Relaxed structures from a DFT study of Si on Se's site in PbSe (Fm-3m)

They can include metastable forms and reference structures, such as a clean host or a free molecule. Learned potentials proposed many of the starting structures, and made any amorphous part.

A periodic cell (Pb64Se63Si), relaxed in r2SCAN+rVV10:
128
Lattice="-12.2813 0 12.2813 0 12.2813 12.2813 -12.2813 12.2813 0" pbc="T T T"
Se -2.937 3.035 3.076
Se -6.26 6.034 3.07
Pb -3.191 6.111 3.078
Pb -6.161 9.099 3.077
Pb -12.308 9.262 3.076
Se -9.239 9.347 3.072
Pb -15.309 12.241 3.076
Se -12.278 12.287 3.074
Se -6.105 3.03 6.129
Se -9.253 6.171 6.126
Se -12.301 9.215 6.143
Se -15.348 12.254 6.143
Pb -12.257 12.306 6.131
Se -9.203 12.304 6.123
Se -12.254 15.363 6.126
Pb -9.194 3.088 6.191
Pb -12.301 6.146 6.165
Pb -6.182 6.095 6.192
Se -3.126 6.117 6.156
Pb -0.057 6.137 6.191
Pb -9.226 9.242 6.153
Se -6.155 9.154 6.151
Pb -3.083 9.189 6.163
Pb -6.142 12.218 6.18
Pb -15.321 15.324 6.153
Pb -9.211 0.041 9.236
Pb -12.241 3.069 9.238
Se -9.19 3.084 9.188
Se -12.32 6.138 9.217
Pb -9.246 6.134 9.224
Se -15.369 9.188 9.21
Pb -12.288 9.214 9.214
Se -9.227 9.229 9.214
Pb -6.161 9.174 9.229
Se -3.086 9.187 9.219
Se -18.424 12.239 9.213
Se -6.141 12.24 9.214
Pb -15.347 12.262 9.209
Se -12.286 12.277 9.209
Pb -9.21 12.322 9.193
Pb -3.065 12.262 9.221
Pb -18.43 15.312 9.216
Se -15.328 15.327 9.216
Pb -6.145 15.313 9.204
Pb -12.239 15.353 9.191
Se -9.19 15.368 9.24
Pb -15.382 18.39 9.235
Se -12.321 18.42 9.218
Pb -9.246 18.416 9.209
Pb -12.288 21.496 9.225
Se -6.172 6.107 9.253
Pb -18.43 12.213 12.248
Pb -9.195 15.364 12.233
Pb -6.187 18.373 12.247
Se -12.259 3.079 12.309
Se -15.411 6.114 12.275
Pb -12.348 6.135 12.25
Se -9.271 6.19 12.251
Pb -21.514 9.24 12.275
Se -18.44 9.151 12.277
Pb -15.367 9.184 12.27
Se -12.302 9.207 12.288
Pb -9.226 9.249 12.275
Se -6.164 9.164 12.294
Pb -6.138 12.249 12.273
Pb -24.544 12.301 12.303
Se -21.487 12.302 12.3
Se -15.357 12.254 12.283
Pb -12.276 12.285 12.268
Se -9.215 12.303 12.271
Se -3.07 12.252 12.285
Se -18.366 15.293 12.252
Pb -15.308 15.329 12.267
Se -12.254 15.349 12.274
Se -6.109 15.307 12.3
Pb -18.498 18.342 12.316
Se -15.397 18.391 12.298
Pb -12.309 18.424 12.276
Se -9.256 18.448 12.298
Pb -15.371 21.464 12.296
Se -12.304 21.493 12.288
Pb -21.393 15.45 12.513
Pb -18.251 14.942 15.349
Pb -12.272 3.146 15.356
Se -12.545 6.126 15.357
Pb -9.612 6.312 15.355
Se -15.382 9.187 15.355
Pb -6.194 9.236 15.357
Pb -12.332 9.268 15.359
Se -9.233 9.405 15.355
Se -18.437 12.018 15.352
Se -6.143 12.129 15.353
Pb -15.295 12.222 15.357
Pb -21.415 12.29 15.355
Se -12.29 12.27 15.356
Pb -9.208 12.327 15.355
Se -15.154 15.326 15.357
Pb -6.16 15.322 15.354
Pb -12.223 15.356 15.357
Se -9.113 15.437 15.355
Si -20.901 15.943 15.352
Se -19.058 17.777 15.351
Pb -15.324 18.36 15.358
Se -12.431 18.429 15.356
Pb -9.238 18.399 15.357
Se -15.373 21.467 15.355
Pb -21.386 15.456 18.19
Se -12.299 9.209 18.427
Pb -9.222 9.254 18.436
Se -15.354 12.255 18.424
Pb -12.273 12.288 18.449
Se -9.214 12.307 18.436
Pb -15.305 15.33 18.436
Se -12.251 15.351 18.441
Pb -18.49 18.348 18.403
Se -15.394 18.393 18.411
Se -18.442 21.449 18.416
Pb -15.366 21.467 18.418
Pb -18.416 24.535 18.439
Se -18.362 15.297 18.456
Se -21.549 18.477 18.454
Se -12.285 12.276 21.502
Se -15.33 15.326 21.495
Se -18.454 18.389 21.456
Pb -15.381 18.391 21.485
Se -21.509 21.511 21.494
Pb -18.443 21.456 21.484
Pb -15.326 15.321 24.553

A periodic cell (Pb64Se63Si, charge +1, atomic moments summing to 0.5 μB), relaxed in r2SCAN+rVV10:
128
Lattice="-12.2813 0 12.2813 0 12.2813 12.2813 -12.2813 12.2813 0" pbc="T T T"
Pb -3.038 3.043 0.009
Pb -9.213 9.228 0.014
Pb -12.256 12.289 0.035
Pb -6.129 3.045 3.098
Se -2.921 3.041 3.093
Se -6.236 6.036 3.093
Pb -9.218 6.134 3.101
Pb -3.162 6.124 3.102
Pb -6.134 9.105 3.104
Pb -12.303 9.254 3.098
Se -9.222 9.347 3.092
Pb -15.293 12.234 3.099
Se -12.26 12.287 3.093
Se -9.189 12.314 6.149
Se -12.233 15.361 6.148
Se -6.099 3.03 6.152
Pb -9.178 3.083 6.2
Pb -12.292 6.147 6.182
Pb -6.156 6.106 6.21
Se -3.116 6.118 6.173
Se -9.24 6.165 6.15
Pb -15.35 9.188 6.163
Se -12.284 9.212 6.163
Pb -9.211 9.228 6.186
Se -6.144 9.154 6.176
Pb -3.064 9.192 6.188
Pb -18.398 12.25 6.186
Pb -6.118 12.215 6.207
Se -15.338 12.259 6.163
Pb -12.253 12.291 6.16
Pb -15.316 15.326 6.183
Pb -12.327 18.426 6.203
Pb -12.252 3.063 9.25
Se -12.304 6.139 9.233
Se -15.353 9.19 9.232
Pb -12.278 9.221 9.237
Se -9.211 9.23 9.237
Se -3.072 9.191 9.239
Se -18.409 12.243 9.235
Se -6.128 12.244 9.237
Pb -15.325 12.257 9.237
Se -12.27 12.278 9.23
Pb -9.199 12.293 9.223
Pb -3.043 12.258 9.244
Se -15.316 15.332 9.235
Pb -12.251 15.344 9.217
Pb -6.107 15.311 9.23
Se -9.177 15.372 9.154
Se -12.306 18.421 9.234
Pb -9.232 18.441 9.23
Pb -12.279 21.503 9.244
Se -9.173 3.089 9.307
Se -6.164 6.104 9.278
Pb -9.231 6.16 9.253
Pb -6.136 9.181 9.258
Pb -21.48 12.292 9.255
Pb -18.385 15.31 9.252
Pb -15.362 18.402 9.256
Se -12.234 3.078 12.317
Se -15.397 6.117 12.294
Pb -12.331 6.144 12.274
Se -9.26 6.181 12.278
Se -18.425 9.154 12.298
Pb -15.347 9.191 12.295
Se -12.284 9.21 12.308
Se -6.149 9.166 12.32
Pb -9.209 9.25 12.301
Pb -18.401 12.215 12.278
Pb -6.119 12.247 12.298
Se -21.473 12.313 12.315
Se -15.339 12.258 12.306
Pb -12.26 12.283 12.286
Se -9.198 12.318 12.288
Se -3.057 12.258 12.305
Se -18.365 15.29 12.279
Pb -15.294 15.328 12.297
Se -6.1 15.309 12.316
Se -12.227 15.351 12.288
Pb -9.179 15.365 12.271
Pb -18.473 18.35 12.31
Se -15.383 18.394 12.316
Pb -12.295 18.427 12.296
Se -9.24 18.444 12.315
Pb -6.161 18.384 12.28
Pb -15.352 21.468 12.32
Se -12.285 21.493 12.306
Pb -21.416 15.414 12.395
Pb -12.291 3.137 15.374
Se -12.519 6.13 15.372
Pb -9.606 6.369 15.383
Se -15.355 9.192 15.376
Pb -6.18 9.25 15.385
Pb -12.315 9.268 15.38
Se -9.215 9.437 15.374
Se -18.418 12.03 15.375
Se -6.123 12.141 15.376
Pb -15.277 12.223 15.38
Pb -21.411 12.257 15.38
Se -12.272 12.272 15.374
Pb -9.191 12.334 15.38
Pb -18.179 14.94 15.392
Se -15.109 15.331 15.371
Pb -12.209 15.353 15.374
Se -9.087 15.453 15.371
Si -20.779 16.052 15.371
Se -19.022 17.806 15.374
Pb -15.299 18.357 15.382
Se -12.405 18.427 15.373
Se -15.36 21.469 15.376
Se -12.283 9.212 18.443
Se -15.338 12.259 18.442
Pb -21.414 15.412 18.355
Se -15.383 18.395 18.431
Se -18.429 21.45 18.436
Pb -12.259 12.284 18.471
Se -9.198 12.319 18.457
Se -18.365 15.289 18.474
Pb -15.293 15.331 18.456
Se -12.227 15.353 18.457
Pb -18.468 18.355 18.459
Se -21.543 18.465 18.469
Pb -21.489 21.532 18.461
Se -12.269 12.279 21.519
Se -15.317 15.332 21.511
Se -18.446 18.385 21.474
Pb -15.363 18.402 21.509
Se -21.492 21.512 21.515
Pb -18.416 21.462 21.512

A periodic cell (Pb64Se63Si, charge +4), relaxed in r2SCAN+rVV10:
128
Lattice="-12.2813 0 12.2813 0 12.2813 12.2813 -12.2813 12.2813 0" pbc="T T T"
Se -6.165 6.118 3.008
Pb -0.111 3.049 3.094
Pb -6.147 3.061 3.09
Se -2.96 3.07 3.076
Pb -9.223 6.131 3.089
Pb -3.103 6.168 3.07
Pb -6.112 9.179 3.072
Se -9.211 9.32 3.075
Pb -9.229 12.168 3.095
Se -12.281 12.28 3.069
Se -3.068 6.144 6.118
Pb -6.126 6.156 6.089
Pb -15.347 9.215 6.142
Se -12.275 9.21 6.14
Se -6.139 9.214 6.12
Se -15.35 12.289 6.139
Se -9.205 12.28 6.144
Se -12.281 15.355 6.144
Se -6.146 3.079 6.154
Se -9.206 6.133 6.153
Pb -0.045 6.149 6.191
Pb -12.294 6.158 6.16
Pb -9.221 9.212 6.186
Pb -6.128 12.236 6.195
Pb -18.401 12.271 6.161
Pb -12.292 12.267 6.158
Pb -15.346 15.341 6.184
Pb -9.229 15.33 6.256
Se -6.116 6.168 9.081
Se -9.213 15.351 9.105
Se -9.218 3.063 9.243
Pb -6.144 3.108 9.164
Se -12.247 6.142 9.22
Pb -9.178 6.135 9.167
Pb -15.32 6.176 9.187
Pb -3.005 6.159 9.153
Pb -18.389 9.248 9.188
Se -15.338 9.227 9.204
Pb -12.273 9.214 9.214
Se -9.191 9.199 9.228
Se -3.06 9.224 9.207
Pb -6.123 9.28 9.154
Pb -9.221 12.242 9.213
Se -18.421 12.317 9.22
Pb -15.347 12.292 9.215
Se -12.274 12.288 9.214
Se -6.138 12.312 9.215
Pb -12.319 15.34 9.21
Se -15.363 15.373 9.227
Se -12.254 18.424 9.213
Pb -9.204 18.449 9.249
Pb -6.113 15.363 9.253
Pb -5.846 6.439 11.993
Pb -9.46 2.825 12.093
Se -12.35 3.071 12.269
Pb -12.322 6.146 12.281
Pb -18.398 6.172 12.264
Se -15.284 6.162 12.267
Pb -15.32 9.246 12.257
Se -12.249 9.208 12.286
Se -18.406 9.28 12.271
Pb -9.177 9.262 12.292
Se -6.115 9.349 12.262
Pb -3.005 9.277 12.273
Se -21.49 12.215 12.268
Pb -18.417 12.246 12.284
Pb -0.047 12.233 12.275
Se -15.355 12.316 12.286
Pb -12.293 12.268 12.267
Se -9.203 12.272 12.293
Pb -6.126 12.342 12.275
Se -3.069 12.311 12.284
Pb -9.223 15.339 12.294
Pb -15.299 15.386 12.289
Se -12.29 15.358 12.29
Se -6.168 15.42 12.313
Pb -3.107 15.361 12.26
Se -15.216 18.449 12.261
Pb -12.223 18.435 12.273
Se -9.143 18.398 12.31
Se -12.254 21.495 12.284
Pb -9.204 21.458 12.26
Se -8.95 6.033 12.392
Se -18.525 15.616 12.388
Si -20.017 16.819 13.879
Se -18.529 18.315 15.093
Se -15.357 9.206 15.341
Pb -6.143 9.264 15.327
Se -12.263 12.296 15.349
Se -9.188 15.37 15.334
Pb -15.301 18.417 15.325
Se -15.364 21.48 15.339
Se -12.345 6.156 15.354
Pb -12.335 9.246 15.353
Se -9.217 9.181 15.363
Se -18.405 12.216 15.355
Pb -15.313 12.226 15.354
Pb -9.226 12.284 15.374
Se -6.148 12.273 15.35
Se -15.379 15.345 15.363
Pb -12.275 15.332 15.374
Se -12.29 18.414 15.351
Pb -12.319 21.494 15.37
Pb -15.346 24.524 15.369
Pb -9.454 6.331 15.6
Pb -18.229 15.108 15.605
Pb -15.333 9.228 18.434
Se -12.272 9.211 18.418
Se -15.348 12.291 18.417
Pb -12.292 12.266 18.44
Se -9.204 12.296 18.408
Pb -9.229 15.332 18.421
Se -12.267 15.357 18.41
Se -15.357 18.424 18.392
Se -18.421 21.491 18.396
Se -18.406 15.354 18.495
Pb -15.315 15.357 18.483
Se -21.491 18.438 18.49
Pb -18.416 18.43 18.469
Pb -21.486 21.527 18.483
Se -18.403 18.444 21.43
Pb -12.284 9.227 21.481
Pb -15.333 12.279 21.482
Se -12.271 12.291 21.493
Se -15.358 15.371 21.504
Pb -12.337 15.357 21.46
Se -21.475 21.487 21.503
Pb -21.486 24.507 21.46

A periodic cell (Pb27Se26Si, charge +4), relaxed in r2SCAN+rVV10:
54
Lattice="9.2109 0 -9.2109 0 9.2109 -9.2109 9.2109 9.2109 0" pbc="T T T"
Pb 9.206 6.189 -15.384
Pb 6.224 9.189 -15.38
Se 9.268 9.21 -15.314
Se 15.339 15.359 -15.347
Si 11.172 11.27 -13.56
Se 12.117 9.443 -12.417
Se 9.276 6.007 -12.315
Pb 6.269 6.24 -12.266
Se 6.088 9.271 -12.303
Se 9.349 12.039 -12.31
Pb 6.184 12.333 -12.262
Se 15.491 12.317 -12.276
Pb 9.236 15.367 -12.277
Se 12.318 15.502 -12.31
Pb 9.043 8.983 -12.166
Pb 12.779 12.769 -11.938
Se 9.277 3.038 -9.268
Se 12.311 6.195 -9.26
Se 3.081 9.278 -9.288
Se 9.254 15.31 -9.252
Pb 6.296 3.095 -9.186
Se 6.161 6.137 -9.227
Pb 9.246 6.165 -9.187
Pb 3.119 6.287 -9.191
Pb 6.191 9.215 -9.192
Se 9.225 9.193 -9.201
Se 15.355 9.248 -9.22
Pb 12.328 9.259 -9.201
Se 6.19 12.297 -9.225
Pb 9.248 12.283 -9.165
Se 12.31 12.351 -9.178
Pb 6.216 15.412 -9.21
Pb 9.219 18.373 -9.205
Pb 9.102 3.112 -6.353
Pb 3.131 9.084 -6.359
Pb 3.198 3.171 -6.203
Se 9.24 6.114 -6.159
Pb 12.329 6.34 -6.208
Pb 9.196 9.172 -6.155
Se 12.293 9.19 -6.19
Pb 6.294 12.315 -6.173
Se 6.155 3.08 -6.113
Se 3.081 6.2 -6.149
Pb 6.223 6.208 -6.149
Se 6.131 9.23 -6.142
Se 9.168 12.267 -6.142
Pb 3.12 0.086 -3.065
Pb 0.096 3.047 -3.067
Pb 3.121 6.202 -3.085
Se 6.164 6.159 -3.086
Se 9.196 9.114 -3.079
Pb 6.247 9.2 -3.064
Se 3.148 3.193 -3.005
Pb 3.185 3.178 -0.095

A periodic cell (Pb27Se26Si, charge +4), relaxed in HSE06:
54
Lattice="9.2109 0 -9.2109 0 9.2109 -9.2109 9.2109 9.2109 0" pbc="T T T"
Pb 9.206 9.186 -18.393
Si 13.761 13.672 -16.847
Se 15.168 15.183 -15.607
Se 9.167 9.172 -15.347
Pb 18.403 15.331 -15.316
Pb 15.336 18.385 -15.339
Se 9.197 6.103 -12.273
Pb 12.254 6.115 -12.25
Se 6.1 9.225 -12.277
Pb 15.351 9.2 -12.256
Pb 6.136 12.273 -12.278
Se 9.183 12.263 -12.264
Pb 9.191 15.339 -12.254
Pb 6.143 6.168 -12.216
Pb 9.181 9.163 -12.232
Se 12.253 9.164 -12.25
Pb 18.351 12.248 -12.206
Se 15.321 12.292 -12.235
Se 12.261 15.322 -12.198
Pb 12.268 18.341 -12.193
Pb 12.213 12.185 -12.096
Se 6.189 6.262 -9.265
Pb 6.138 3.092 -9.203
Se 9.157 3.077 -9.192
Pb 9.152 6.161 -9.205
Se 3.051 9.121 -9.17
Pb 6.162 9.216 -9.203
Se 9.192 9.218 -9.194
Pb 12.298 9.16 -9.167
Se 15.316 9.377 -9.194
Se 12.249 12.199 -9.225
Pb 9.209 12.263 -9.201
Se 9.302 15.338 -9.194
Pb 12.253 15.339 -9.199
Se 6.068 12.609 -9.147
Se 12.522 5.968 -9.041
Se 6.158 2.995 -6.115
Pb 9.028 2.98 -6.072
Pb 6.148 6.143 -6.101
Se 9.126 6.112 -6.128
Se 2.992 6.158 -6.069
Se 6.083 9.129 -6.136
Pb 9.149 9.136 -6.098
Se 12.244 9.15 -6.12
Se 9.221 12.245 -6.139
Pb 3 9.004 -6.044
Pb 12.174 12.153 -6.011
Pb 12.027 6.311 -5.872
Pb 6.336 12.036 -5.88
Se 6.116 6.136 -3.16
Se 3.06 3.035 -3.074
Se 9.181 9.195 -3.06
Pb 2.802 2.807 -0.19
Pb 6.389 6.426 -0.242

A periodic cell (Pb27Se26Si, charge +2), relaxed in HSE06:
54
Lattice="9.2109 0 -9.2109 0 9.2109 -9.2109 9.2109 9.2109 0" pbc="T T T"
Si 13.028 13.188 -15.495
Se 9.188 9.214 -15.38
Se 14.78 14.704 -15.372
Pb 6.148 9.172 -15.317
Pb 12.335 9.305 -15.342
Pb 9.21 3.067 -12.259
Se 9.172 6.134 -12.319
Se 6.131 9.136 -12.281
Pb 9.234 9.201 -12.272
Se 12.286 9.317 -12.307
Se 15.384 12.183 -12.254
Se 9.252 12.288 -12.3
Pb 12.297 12.329 -12.259
Se 12.232 15.446 -12.298
Pb 6.127 6.061 -12.179
Pb 12.258 6.255 -12.179
Pb 3.084 9.245 -12.236
Pb 6.227 12.188 -12.185
Pb 9.214 15.366 -12.207
Se 12.324 12.378 -9.397
Se 9.251 3.06 -9.254
Pb 9.213 12.263 -9.259
Pb 6.139 15.265 -9.252
Se 6.086 6.032 -9.243
Pb 9.226 6.134 -9.224
Pb 3.048 6.22 -9.242
Se 12.249 6.2 -9.196
Pb 6.18 9.132 -9.225
Se 15.328 9.117 -9.202
Pb 0.021 9.211 -9.206
Se 9.19 9.19 -9.227
Pb 12.304 9.242 -9.229
Se 3.054 9.292 -9.244
Se 6.158 12.184 -9.204
Pb 15.403 12.179 -9.238
Se 9.172 15.328 -9.249
Pb 9.119 3.033 -6.151
Se 8.986 6.105 -6.171
Se 12.295 9.566 -6.179
Se 9.396 12.303 -6.199
Se 6.283 2.828 -6.138
Pb 3.041 3.157 -6.084
Pb 6.106 6.037 -6.102
Pb 0.1 6.201 -6.124
Se 2.93 6.442 -6.144
Pb 11.879 6.501 -6.075
Se 6.086 8.91 -6.14
Pb 9.26 9.236 -6.14
Pb 6.365 11.848 -6.048
Se 9.209 9.22 -3.119
Se 3.112 3.182 -2.997
Se 6.075 6.029 -3.017
Pb 6.175 9.133 -2.985
Pb 3.111 3.081 -0.086

A periodic cell (Pb27Se26Si, charge +1, net moment 1 μB), relaxed in HSE06:
54
Lattice="9.2109 0 -9.2109 0 9.2109 -9.2109 9.2109 9.2109 0" pbc="T T T"
Pb 9.266 9.236 -18.387
Pb 12.368 12.363 -18.342
Se 9.172 9.209 -15.389
Si 12.913 13.016 -15.386
Se 14.717 14.644 -15.396
Pb 6.187 9.168 -15.302
Pb 12.388 9.344 -15.323
Se 9.162 6.141 -12.314
Se 6.116 9.146 -12.312
Se 12.275 9.304 -12.332
Se 15.371 12.194 -12.268
Se 9.238 12.294 -12.311
Pb 12.354 12.383 -12.347
Se 12.223 15.435 -12.293
Pb 12.273 6.228 -12.206
Pb 9.277 9.225 -12.248
Pb 3.113 9.286 -12.214
Pb 6.199 12.205 -12.201
Pb 15.334 15.271 -12.233
Pb 9.214 15.368 -12.201
Se 6.085 6.051 -9.279
Pb 9.267 12.287 -9.253
Se 12.298 12.362 -9.306
Se 9.223 3.066 -9.243
Pb 9.218 6.141 -9.225
Pb 3.06 6.213 -9.226
Se 12.234 6.206 -9.25
Pb 6.188 9.131 -9.22
Se 15.311 9.122 -9.228
Se 9.172 9.193 -9.242
Se 3.04 9.278 -9.243
Pb 12.329 9.292 -9.206
Se 6.152 12.193 -9.234
Pb 15.4 12.194 -9.244
Pb 6.104 15.241 -9.202
Se 9.146 15.334 -9.244
Se 6.304 2.811 -6.161
Se 8.96 6.101 -6.173
Se 2.91 6.44 -6.164
Se 6.062 8.882 -6.177
Se 12.279 9.526 -6.189
Se 9.388 12.3 -6.193
Pb 9.156 3.067 -6.138
Pb 3.064 3.164 -6.098
Pb 6.094 6.014 -6.091
Pb 0.098 6.208 -6.122
Pb 11.899 6.408 -6.085
Pb 9.325 9.27 -6.119
Pb 6.331 11.842 -6.056
Se 6.087 6.053 -3.061
Se 9.193 9.226 -3.13
Pb 0.062 3.087 -3.039
Se 3.1 3.162 -3.034
Pb 6.185 9.133 -2.97

A periodic cell (Pb27Se26Si), relaxed in HSE06:
54
Lattice="9.2109 0 -9.2109 0 9.2109 -9.2109 9.2109 9.2109 0" pbc="T T T"
Pb 9.25 9.248 -18.408
Pb 12.348 12.399 -18.224
Pb 12.384 9.389 -15.353
Si 12.84 12.905 -15.376
Se 14.69 14.623 -15.383
Se 9.194 9.205 -15.342
Pb 15.365 18.379 -15.34
Pb 12.398 12.439 -12.525
Se 9.195 6.158 -12.269
Se 6.155 9.148 -12.301
Pb 9.271 9.245 -12.27
Se 12.307 9.287 -12.304
Se 15.409 12.212 -12.271
Se 9.257 12.305 -12.275
Pb 15.308 15.266 -12.28
Se 12.263 15.454 -12.277
Pb 12.264 6.212 -12.237
Pb 6.158 12.216 -12.239
Pb 9.195 15.354 -12.204
Se 6.118 6.071 -9.277
Pb 6.14 9.138 -9.259
Pb 15.352 12.199 -9.28
Pb 9.287 12.288 -9.265
Se 9.225 3.076 -9.184
Pb 9.184 6.133 -9.24
Se 12.262 6.22 -9.241
Se 15.34 9.122 -9.216
Se 3.069 9.248 -9.205
Se 9.193 9.196 -9.189
Pb 12.301 9.334 -9.234
Se 6.186 12.199 -9.231
Se 12.311 12.342 -9.187
Pb 6.06 15.222 -9.175
Se 9.169 15.35 -9.2
Pb 12.249 15.399 -9.249
Se 6.329 2.803 -6.155
Se 6.075 8.867 -6.16
Pb 9.195 3.082 -6.147
Pb 3.058 3.168 -6.128
Pb 6.064 6 -6.12
Se 8.94 6.098 -6.125
Pb 0.1 6.213 -6.131
Pb 11.885 6.337 -6.144
Se 2.905 6.448 -6.143
Pb 9.305 9.267 -6.133
Se 12.292 9.486 -6.148
Pb 6.281 11.835 -6.134
Se 9.368 12.285 -6.138
Pb 0.091 3.089 -3.055
Se 3.131 3.152 -3.076
Se 6.129 6.079 -3.069
Se 9.221 9.229 -3.079
Pb 3.094 0.124 -3.039
Pb 6.146 9.133 -3.003

A periodic cell (Pb27Se26Si, charge -1, net moment 1 μB), relaxed in HSE06:
54
Lattice="9.2109 0 -9.2109 0 9.2109 -9.2109 9.2109 9.2109 0" pbc="T T T"
Pb 9.277 9.233 -18.36
Pb 15.394 15.366 -18.362
Pb 12.354 12.296 -18.22
Se 9.151 9.202 -15.391
Si 12.276 12.281 -15.363
Pb 15.232 12.274 -15.355
Se 15.32 15.349 -15.397
Pb 6.169 9.223 -15.306
Pb 12.329 9.382 -15.314
Pb 9.422 12.303 -15.275
Pb 12.319 15.194 -15.318
Pb 12.289 12.274 -12.408
Se 9.167 6.14 -12.318
Pb 3.122 9.223 -12.258
Se 6.099 9.204 -12.323
Se 12.241 9.211 -12.319
Pb 6.156 12.287 -12.272
Se 9.19 12.279 -12.341
Se 15.336 12.272 -12.3
Se 12.238 15.35 -12.314
Pb 9.251 3.078 -12.243
Pb 6.185 6.134 -12.241
Pb 9.274 9.214 -12.248
Pb 15.393 9.225 -12.246
Pb 9.281 15.366 -12.242
Se 9.146 3.07 -9.271
Se 6.101 6.141 -9.254
Se 12.24 6.131 -9.266
Se 3.03 9.195 -9.271
Se 9.162 9.203 -9.257
Se 15.308 9.204 -9.255
Se 12.223 12.271 -9.254
Se 9.166 15.351 -9.256
Pb 6.179 3.079 -9.186
Pb 9.271 6.139 -9.152
Pb 6.176 9.212 -9.158
Se 6.078 12.278 -9.227
Pb 9.258 12.29 -9.165
Pb 3.122 6.144 -9.146
Pb 12.324 9.227 -9.147
Se 6.091 3.074 -6.159
Se 3.033 6.098 -6.181
Se 9.155 6.13 -6.179
Se 6.106 9.217 -6.186
Se 12.236 9.236 -6.186
Se 9.163 12.272 -6.196
Pb 3.085 3.079 -6.128
Pb 0.075 6.147 -6.091
Pb 6.165 6.141 -6.089
Pb 9.285 9.23 -6.1
Se 3.056 3.069 -3.127
Pb 3.129 6.137 -3.053
Se 6.099 6.133 -3.117
Se 9.168 9.204 -3.113

A periodic cell (Pb27Se26Si, charge -2), relaxed in HSE06:
54
Lattice="9.2109 0 -9.2109 0 9.2109 -9.2109 9.2109 9.2109 0" pbc="T T T"
Pb 9.268 9.234 -18.369
Pb 12.314 12.289 -18.208
Se 9.171 9.197 -15.355
Si 12.273 12.281 -15.362
Se 15.349 15.362 -15.388
Pb 12.305 9.414 -15.333
Pb 9.429 12.289 -15.322
Pb 15.155 12.282 -15.342
Pb 12.3 15.154 -15.339
Pb 12.296 12.282 -12.479
Se 9.167 6.15 -12.279
Se 6.111 9.192 -12.313
Pb 9.252 9.237 -12.263
Se 12.246 9.194 -12.287
Pb 15.358 9.225 -12.28
Se 9.168 12.281 -12.27
Se 15.342 12.274 -12.293
Pb 9.248 15.335 -12.269
Pb 15.354 15.336 -12.285
Se 12.246 15.362 -12.286
Se 6.145 6.15 -9.255
Se 12.278 6.158 -9.252
Se 3.068 9.197 -9.252
Se 15.357 9.197 -9.256
Se 6.154 12.279 -9.255
Pb 6.149 3.075 -9.182
Se 9.193 3.075 -9.231
Pb 3.104 6.12 -9.166
Pb 9.264 6.136 -9.163
Pb 6.162 9.237 -9.174
Se 9.201 9.201 -9.222
Pb 12.319 9.245 -9.159
Pb 9.272 12.291 -9.153
Se 12.272 12.283 -9.226
Pb 6.157 15.334 -9.179
Se 9.202 15.369 -9.222
Se 6.113 3.068 -6.163
Se 3.049 6.124 -6.163
Se 6.137 9.193 -6.177
Se 12.259 9.224 -6.164
Se 9.196 12.283 -6.152
Pb 6.134 0.029 -6.125
Pb 3.073 3.072 -6.141
Pb 0.051 6.118 -6.112
Pb 6.127 6.112 -6.13
Se 9.171 6.159 -6.146
Pb 9.268 9.247 -6.107
Pb 3.091 0.027 -3.08
Pb 0.034 3.074 -3.064
Se 3.048 3.067 -3.1
Pb 6.121 3.069 -3.095
Pb 3.086 6.114 -3.087
Se 6.11 6.147 -3.104
Se 9.167 9.198 -3.067

A periodic cell (Pb27Se26Si, charge +2, net moment 2 μB), relaxed in HSE06:
54
Lattice="9.2109 0 -9.2109 0 9.2109 -9.2109 9.2109 9.2109 0" pbc="T T T"
Pb 9.237 9.223 -18.404
Pb 12.374 12.391 -18.351
Si 13.246 13.241 -15.464
Se 9.145 9.178 -15.395
Se 14.951 14.893 -15.414
Pb 6.148 9.164 -15.31
Se 9.165 6.128 -12.331
Se 6.106 9.154 -12.324
Se 12.26 9.264 -12.348
Se 15.368 12.202 -12.293
Se 9.21 12.277 -12.332
Pb 12.373 12.367 -12.318
Se 12.217 15.427 -12.335
Pb 9.277 3.072 -12.184
Pb 6.146 6.098 -12.209
Pb 12.279 6.223 -12.185
Pb 9.248 9.206 -12.238
Pb 3.097 9.262 -12.168
Pb 6.214 12.223 -12.166
Pb 9.207 15.367 -12.196
Se 12.257 12.342 -9.352
Se 6.058 6.082 -9.253
Pb 12.306 9.279 -9.254
Pb 9.269 12.279 -9.281
Se 9.173 3.064 -9.243
Pb 9.202 6.146 -9.232
Pb 3.061 6.208 -9.244
Se 12.208 6.199 -9.235
Se 15.284 9.149 -9.22
Pb 6.165 9.157 -9.216
Se 9.146 9.199 -9.246
Se 3.012 9.265 -9.221
Se 6.107 12.23 -9.223
Pb 15.399 12.219 -9.23
Pb 6.131 15.285 -9.222
Se 9.128 15.331 -9.24
Se 6.233 2.882 -6.176
Se 9.045 6.112 -6.18
Se 2.93 6.29 -6.179
Se 6.072 8.984 -6.172
Se 12.234 9.381 -6.194
Se 9.362 12.258 -6.204
Pb 9.094 2.991 -6.117
Pb 0.054 6.143 -6.119
Pb 6.138 6.062 -6.085
Pb 11.924 6.503 -6.072
Pb 3.084 9.144 -6.106
Pb 9.231 9.191 -6.117
Pb 3.082 3.096 -6.019
Pb 6.479 11.868 -5.987
Se 3.084 3.137 -3.059
Se 6.087 6.07 -3.099
Se 9.183 9.211 -3.128
Pb 6.182 9.136 -2.961
